DFT results

Calculations on Ni₃Cu₂Ga (Cmmm) with HSE06 hybrid DFT yield a calculated energy gap of 0.0 eV. Calculations on the (001) Cs₄CaF₅ surface (I4/m) (9.0 Å film) with DFT-LDA yield a calculated energy gap of 0.0 eV. With HSE06 hybrid DFT, we obtain for the (110) LaAuSn surface (F4̄3m) (7.3 Å film) a calculated energy gap of 0.0 eV. With mBEEF, we obtain for CrSb₃Se₄S₄ (C2/m) a calculated energy gap of 0.0 eV. With GW (G0W0 from r2SCAN), we obtain for CsMgBr₃ (P6₃/mmc) a calculated energy gap of 6.5 eV. With rVV10, we obtain for a sheet of NbFeSe2 (P21/c) (1 layer) a calculated energy gap of 0.0 eV. With HISS, we obtain for the (0001) Co₂AgSn₄ surface (R3̄m) (9.0 Å film) a calculated energy gap of 0.0 eV. Calculations on a sheet of Ta2ReS5Se (Cm) (1 layer) with HSE06+D3(BJ) yield a calculated energy gap of 0.0 eV. Calculations on Ag8Al3 (C2/m) with HSE06 hybrid DFT yield a calculated energy gap of 0.0 eV. Calculations on Tl₂In₂ZrTe₄ (P1̄) with DFT (PBEsol) yield a calculated energy gap of 0.0 eV. Experimentally, As2Te3 (C2/m) has a band gap of 0.43 eV. With HSE06+D3, we obtain for monoclinic As₂Te₃ a calculated energy gap of 0.7 eV. Calculations on a freestanding sheet of SnTeS₄ (Pmn2₁) (3 layers) with HSE06+D3(BJ) yield a calculated energy gap of 1.3 eV. With r2SCAN+SOC, we obtain for the (100) VMo₈ surface (I4/mmm) (9.3 Å film) a calculated energy gap of 0.0 eV. Calculations on a (112̄0)-oriented film of V₃PO₇ (about 8 Å thick (on the ordered crystal's own axes), with Ti for the outermost V) with HSE06 hybrid DFT yield a calculated energy gap of 2.0 eV. Calculations on InGa₂Al₂P₅ (Cm) with DFT (PBEsol) yield a calculated energy gap of 1.4 eV. Calculations on InGaAl₄As₆ (Cm) with HSE06 hybrid DFT yield a calculated energy gap of 1.8 eV. With vdW-DF-cx, we obtain for Mg₂Ga₄SnGeN₈ (Amm2) a calculated energy gap of 0.8 eV. With HSE06 hybrid DFT, we obtain for the (101) ZrTiPd surface (P4/mmm) (12.2 Å film) a calculated energy gap of 0.0 eV. With r2SCAN+SOC, we obtain for the (010) surface of Hf4TiC2N3 (Immm) (9.0 Å film) a calculated energy gap of 0.0 eV. Calculations on CdHgTe2 (P21/c) with HSE12 yield a calculated energy gap of 1.5 eV. Calculations on Sc₂ZrN₃ (P3̄m1) with HSE12s yield a calculated energy gap of 0.0 eV. With ωB97X, we obtain for BaPdS2 (Cmcm) a calculated energy gap of 5.7 eV. With HSE06 hybrid DFT, we obtain for VSnO₄ (I4₁md) a calculated energy gap of 2.6 eV. Calculations on the (001) Y₂HfO₅ surface (Cmcm) (16.1 Å film) with HSE06 hybrid DFT yield a calculated energy gap of 4.2 eV. Calculations on the (010) YScInN₃ surface (Pmmn) (11.8 Å film) with HISS yield a calculated energy gap of 2.8 eV. With GW (G0W0 from PBEsol), we obtain for Ti₄CO₃ (Pm3̄m) a calculated energy gap of 0.0 eV. Calculations on CuSbS3 (C2/m) with HSE06 hybrid DFT yield a calculated energy gap of 1.4 eV. Calculations on Fe₅Co (P1̄) with HSE06 hybrid DFT yield a calculated energy gap of 0.0 eV. Calculations on the (112̄0) Ca₂Cu₂PAs surface (P6̄m2) (6.1 Å film) with N12-SX yield a calculated energy gap of 1.2 eV. Calculations on Ni5GeAs2 (Immm) with HISS yield a calculated energy gap of 0.0 eV. Calculations on the (010) Hf₂NbWC₄ surface (C2/m) (6.3 Å film) with r2SCAN+SOC yield a calculated energy gap of 0.0 eV. Calculations on La2Cu2SO3 (R-3m) with PBEsol0 yield a calculated energy gap of 4.1 eV.